Calculated properties

Task: estimate the HSE06 result for triclinic RbSnInBr5Cl (P1, no. 1).
Answer: polycrystalline shear modulus in the Voigt-Reuss-Hill approximation 3.88 GPa, E_Hill 10.15 GPa, VRH Poisson's ratio 0.307, longitudinal wave speed cL in a polycrystal 1.967 km s⁻¹, shear sound speed (polycrystalline) 1.038 km s⁻¹ and ΘD (elastic) 102.2 K

Q: What does PBEsol give for orthorhombic indium orthoniobate (Pnc2, no. 30)?
A: The static relative permittivity is 20.8.

Q: What does PBEsol give for tetragonal Zr2WIn (P4/mmm, no. 123)?
A: The bulk modulus B is 132 GPa.

Q: What does PBEsol on HSE06 bands + spin-orbit coupling give for rhombohedral GaAlN2 (R3m, no. 160) (+1.2% biaxial strain in the (0001) plane)?
A: The isotropic average of the electron mobility at T = 300 K is 1268 cm²/(V s), the electron mobility at 300 K averaged over directions in the strained plane is 1328 cm²/(V s), the μe,⊥(300 K) along the strain-plane normal is 1149 cm²/(V s), the isotropically averaged hole mobility (T = 300 K) is 33.45 cm²/(V s), the mean in-plane hole mobility at 300 K (plane of strain) is 49.26 cm²/(V s) and the hole mobility μ⊥ at 300 K (perpendicular to the strain plane) is 1.846 cm²/(V s).
As measured, Al0.5Ga0.5N (alloy, P63mc) has an electron mobility of 33.6 cm²/(V s) (film, doped, 1.4e+18 carriers per cm³, 295 K, Hall mobility, van der Pauw Hall effect). As measured, Al0.5Ga0.5N (alloy, wurtzite, P63mc) has a hole mobility of 2.7 cm²/(V s) (film, 2.2e+17 carriers per cm³, p-type, Mg-doped, on AlN/sapphire template).

Task: estimate the r2SCAN result for orthorhombic Hf3GeO8 (Pmmm, no. 47) (remark: without LO-TO splitting).
Answer: ω_max(Γ) 860 1/cm

Task: estimate the r2SCAN+SOC result for tetragonal CdCo2P2 (I4/mmm, no. 139) (+1.5% biaxial strain in the (100) plane).
Answer: N(E) within ~0.2 eV of EF 0.609 states/eV per atom, E_strain 4.563 meV/atom and avg. in-plane stress (+ = tension) 3.678 GPa

Task: estimate the PET-MAD-S 1.6 (machine-learned potential) result for HfTa3Pd2Sb6 (Fmm2).
Answer: ΔHf -0.24 eV atom⁻¹

Q: What does BEEF-vdW give for monoclinic WTi2C3 (Cm, no. 8) (on the lattice of WMo2C3)?
A: The N(E) within ~0.2 eV of EF is 0.628 states/eV per atom.

Q: What does PBEsol give for γ′-NbCo3?
A: The N(E) within ~0.4 eV of EF is 1.070 states/eV per atom and the maximum zone-centre vibrational frequency of the computational cell is 282.1 1/cm.

Task: estimate the HSE06 result for hexagonal LuSc3B8 (P6/mmm, no. 191).
Answer: bulk modulus B 196 GPa

Q: What does r2SCAN+SOC give for Ca2AgPtIn4 (Amm2) (remark: doubtful: it includes the strain energy of another functional's geometry)?
A: The enthalpy of mixing ΔH_mix from the Cmcm end members CaPtIn2 and CaAgIn2 is 12.70 meV/atom.

Q: What does r2SCAN-L give for Sr2Cr2OSe2F2 (I4/mmm) (at 12 GPa)?
A: The magnetization M is 0.86 μB per atom.

Task: estimate the HSE12s result for cubic TiPdPtGa (F-43m, no. 216) (remark: without LO-TO splitting).
Answer: ω_max(Γ) 219 1/cm

Task: estimate the PBEsol result for cubic LiHfIrSn (F-43m, no. 216).
Answer: lowest zone-center optical phonon frequency (negative if imaginary) 150.6 1/cm, average ε∞ 16.11, n∞ (orientational average) 4.013 and birefringence Δn (ne − no) 0.000

Task: estimate the PBEsol result for trigonal MgCdZnO3 (P-3m1, no. 164) (-3% uniaxial strain along [0001]) (remark: without LO-TO splitting).
Answer: ω_max(Γ) 589 1/cm

Task: estimate the PET-MAD-S 1.6 (machine-learned potential) result for tetragonal Li2AgCu2 (I4/mmm, no. 139).
Answer: mean atomic volume 13.4 Å³ per atom

Task: estimate the r2SCAN result for orthorhombic Au3Cu5 (Cmmm, no. 65) (remark: without LO-TO splitting).
Answer: ω_max(Γ) 205 1/cm

Q: What does r2SCAN give for cubic antiperovskite Sr3SnO?
A: The mean atomic volume is 27.3 Å³ per atom.

Task: estimate the PBEsol result for La3Al (I4/mmm).
Answer: c-axis resistivity–mean free path product 12.84 10⁻¹⁶ Ω m²

Task: estimate the PBEsol result for tetragonal NbAg2Cu (P4/mmm, no. 123) (on the lattice of NbRu2Cu).
Answer: magnetization M 0.33 μB per atom

Q: What does PBEsol+DMFT give for trigonal dititanium carbide (P-3m1, no. 164)?
A: The maximum long-time d-shell magnetic moment in the paramagnetic phase is 0.088 Bohr magnetons, the largest instantaneous d-shell magnetic moment is 1.560 Bohr magnetons and the quasiparticle mass enhancement is 1.131.

Q: What does rev-vdW-DF2 give for hexagonal boron nitride (+1.2% biaxial strain in the (0001) plane) (remark: doubtful: two programs disagree under rev-vdW-DF2)?
A: The lattice thermal conductivity at 300 K, averaged over x, y and z is 384.0 W m-1 K-1, the basal-plane (⊥ c) lattice thermal conductivity at T = 300 K is 571.9 W m-1 K-1, the lattice thermal conductivity in the c direction at 300 K is 8.263 W m-1 K-1 and the mean phonon thermal conductivity κph at 300 K, excluding phonon-isotope scattering is 440.9 W m-1 K-1.
Measurements on unstrained BN (h-BN, P63/mmc) find a thermal conductivity of 602 W/(m K) (in the basal plane, 298 K, trilayer, uncertainty 247). Measurements on unstrained BN (hexagonal, P63/mmc) find a thermal conductivity of 60 W/(m K) (ceramic) and a thermal conductivity of 3 W/(m K) (along c, approximate value).

Task: estimate the r2SCAN result for LaGaSi2 (P-3m1) (remark: without LO-TO splitting).
Answer: ω_max(Γ) 325 1/cm

Q: What does HSE06+D3(BJ) give for trigonal HfV2S4Se2 (P-3m1, no. 164)?
A: The largest on-site spin moment is 1.216 Bohr magnetons.

Q: What does PET-OMAD-S (machine-learned potential) give for Mg2Hf2Pd (I4/mmm) (remark: without LO-TO splitting)?
A: The ω_max(Γ) is 248 1/cm.

Q: What does PBEsol give for tetragonal Mg4ZnO5 (I4/mmm, no. 139)?
A: The electron effective mass m* is 0.34 m_e.

Task: estimate the PET-MAD-S 1.6 (machine-learned potential) result for tetragonal PtAgCu2 (I4/mmm, no. 139).
Answer: mean atomic volume 13.9 Å³ per atom

Q: What does LDA give for hexagonal YCo3B2 (P6/mmm, no. 191)?
A: The lowest zone-center optical phonon frequency (negative if imaginary) is 167.6 1/cm.

Task: estimate the r2SCAN+rVV10 result for WTe3Se8 (R-3m) (at 3 GPa).
Answer: mean atomic volume 25.1 Å³ per atom

Task: estimate the MACE-MPA-0 (machine-learned potential) result for trigonal LaZrBiO6 (P312, no. 149).
Answer: mean atomic volume 15.7 Å³ per atom

Task: estimate the HSE12s result for hexagonal ZrWSi (P-62m, no. 189).
Answer: calculated Eg 0.00 eV

Q: What does PBEsol give for orthorhombic La2Ni2Al (Immm, no. 71)?
A: The N(E) within ~0.2 eV of EF is 0.798 states/eV per atom.